Simulation summary

Within DFT-PBEsol, BaFe2PbO6 (space group P4/mmm) is found to have a volume of 11.5 Å³/atom. Within DFT-PBE, PbVH8 (space group Amm2, orthorhombic) (remark: not the ground state) is found to have a volume of 9.5 Å³/atom. Within PET-OMat-S (machine-learned potential), MgAg2SiS4 (space group Pmn21) is found to have a volume of 22.1 Å³/atom. ordered AlP0.2As0.6Sb0.2 (space group Imm2, orthorhombic) (+1.2% biaxial strain in the (001) plane) was studied in PET-OMat-S (machine-learned potential), where its volume equals 24.5 Å³/atom. CaZnO2 (space group P-4m2, tetragonal) (+0.75% biaxial strain in the (001) plane) was studied in MACE-MPA-0+D3(BJ) (machine-learned potential), where its volume equals 12.9 Å³/atom. Within DFT (LDA), GeSc2Se2Te2 (space group R-3m, rhombohedral) (at 1 GPa) is found to have a volume of 26.1 Å³/atom. ordered In0.5Ga0.5AlO3 (space group R3, rhombohedral) (-1.5% biaxial strain in the (0001) plane) was studied in DFT-PBEsol, where its volume equals 9.6 Å³/atom. Within DFT-PBEsol, BiRuO3 (space group R3c, rhombohedral) (-1.5% biaxial strain in the (0001) plane) is found to have a volume of 11.6 Å³/atom. Within DFT (LDA), GeSb2Te4 (space group R-3m, rhombohedral) (-2.25% uniaxial strain along [1-100]) is found to have a volume of 28.6 Å³/atom. Within PET-MAD-S 1.6 (machine-learned potential), In2Ga3AlSb6 (space group P3m1, trigonal) is found to have a volume of 31.0 Å³/atom. Within PBE+U, Na2InMnF8 (space group Cmcm, orthorhombic) is found to have a volume of 14.2 Å³/atom. Within PET-OMAD-S (machine-learned potential), ordered Hf0.5Zr0.5O2 (space group P-4m2, tetragonal) (+2% uniaxial strain along [001]) is found to have a volume of 11.1 Å³/atom. In the lab, BaTiO3 (P4mm) shows a volume of 12.86 Å³/atom (diffraction). tetragonal BaTiO3 was studied in PET-OMat-S (machine-learned potential), where its volume equals 13.5 Å³/atom. When unstrained ZnO (P63mc) is measured, the volume is 11.80 Å³/atom (diffraction). B3 ZnO (-0.5% biaxial strain in the (111) plane) was studied in PET-OMat-S (machine-learned potential), where its volume equals 12.3 Å³/atom. In experiments on Ti (Im-3m), the volume is 17.68 Å³/atom (298 K, diffraction). Within DFT-PBE, β-Ti is found to have a volume of 17.2 Å³/atom. Within DFT-r2SCAN, ordered In0.25Ga0.75As0.5Sb0.5 (space group Amm2, orthorhombic) (+3% biaxial strain in the (010) plane) is found to have a volume of 28.4 Å³/atom. Within DFT-PBE, RuAlN (space group P4/nmm, tetragonal) is found to have a volume of 13.5 Å³/atom. Pt3Zn3Ge2 (space group Pm, monoclinic) (-1.6% biaxial strain in the (001) plane) was studied in DFT-PBEsol, where its volume equals 15.5 Å³/atom. Ba2TiSnO6 (space group P4/mmm, tetragonal) (+0.75% uniaxial strain along [100]) was studied in SevenNet-0 (machine-learned potential), where its volume equals 13.9 Å³/atom. In experiments on PtBi (P63/mmc), the volume is 22.13 Å³/atom (diffraction). NiAs-type PtBi was studied in DFT-PBEsol, where its volume equals 22.6 Å³/atom. Cd4SSeTe2 (space group P3m1) was studied in DFT-PBE, where its volume equals 32.0 Å³/atom. When AgCl (Fm-3m) is measured, the volume is 21.33 Å³/atom (diffraction). Within DFT-r2SCAN, rock-salt AgCl is found to have a volume of 21.3 Å³/atom. SbO2Br (space group P4/mmm, tetragonal) was studied in DFT-PBE (remark: doubtful), where its volume equals 20.7 Å³/atom. Within DFT-PBE, ordered Si0.5Ge0.25Sn0.25 (space group P3m1, trigonal) (-2% biaxial strain in the (0001) plane) is found to have a volume of 24.1 Å³/atom.